PET-OMat-S (machine-learned potential) run on beta-BiFeO₃ [Pnma, No. 62] (remark: not the ground state) finished: volume per atom = 12.4 Å^3/atom [observed: BiFeO3 (R3c): volume = 12.47 Å³/atom (295 K, diffraction)]